Calculated properties

Q: What does r2SCAN+rVV10 give for CdInPSe4 [I-4]?
A: The theoretical band-gap energy is 1.06 eV.

Q: What does HSE give for PoO2 [Fm-3m]?
A: The theoretical band-gap energy is 2.60 eV.

Q: What does optB86b-vdW give for LaO(OH) [Pmn21]?
A: The theoretical band-gap energy is 3.78 eV.

Task: estimate the HSE result for HgBr [I4/mmm].
Answer: theoretical band-gap energy 2.73 eV

Q: What does r2SCAN+rVV10 give for Cr2SeS2 [Immm]?
A: The theoretical band-gap energy is 0.54 eV.

Q: What does HSE give for cubic perovskite SrSiO3?
A: The theoretical band-gap energy is 4.85 eV.

Q: What does r2SCAN+rVV10 give for Ca3UN4 [Cmmm]?
A: The theoretical band-gap energy is 1.28 eV.

Q: What does r²SCAN give for NiZrSe2 [P3m1]?
A: The theoretical band-gap energy is 0.00 eV.

Q: What does DD-r2SCANH with spin-orbit coupling give for AgScSe2 [P-3m1]?
A: The theoretical band-gap energy is 1.33 eV.

Task: estimate the r²SCAN result for SbHCO [Pmn21].
Answer: theoretical band-gap energy 1.95 eV

Task: estimate the HSE result for Pb2SnBrF5 [Cm].
Answer: theoretical band-gap energy 3.70 eV

Q: What does HSE give for CsCu2Br3 [Cmcm]?
A: The theoretical band-gap energy is 3.08 eV.
As measured, it has an optical gap of 3.89 eV (powder, photoluminescence excitation peak at room temperature).

Q: What does HSE give for SCl4 [P2/c]?
A: The theoretical band-gap energy is 3.44 eV.

Q: What does HSE give for NaAuI2 [Pmmn]?
A: The theoretical band-gap energy is 3.54 eV.

Task: estimate the DD-r2SCANH with spin-orbit coupling result for Cu2MgGeSe4 [Pc].
Answer: theoretical band-gap energy 1.26 eV

Q: What does DD-r2SCANH with spin-orbit coupling give for delta-Y2S3?
A: The theoretical band-gap energy is 2.84 eV.
In experiments on it, the band gap is 2.58 eV (monoclinic).

Q: What does vdW-DF3-opt2 give for Hg2PO3F [Cm]?
A: The theoretical band-gap energy is 2.27 eV.

Task: estimate the HSE result for Ba2CdCl6 [P-62m].
Answer: theoretical band-gap energy 4.36 eV

Q: What does r2SCAN+rVV10 give for Sc2Cu4As5 [I4/mmm]?
A: The theoretical band-gap energy is 0.00 eV.

Q: What does r²SCAN give for Mg4HgIn [Pmmm]?
A: The theoretical band-gap energy is 0.00 eV.

Q: What does DD-r2SCANH with spin-orbit coupling give for LiMg2AlTe4 [I-4]?
A: The theoretical band-gap energy is 3.46 eV.

Task: estimate the DD-r2SCANH with spin-orbit coupling result for Sr2H2IBr [P4/nmm].
Answer: theoretical band-gap energy 5.34 eV

Q: What does HSE give for ZrW2O8 [P-3m1]?
A: The theoretical band-gap energy is 5.03 eV.
In the lab, ZrW2O8 (P213) shows a band gap of 4.0 eV.

Q: What does HSE give for CaZn2P2 [P-3m1]?
A: The theoretical band-gap energy is 1.55 eV.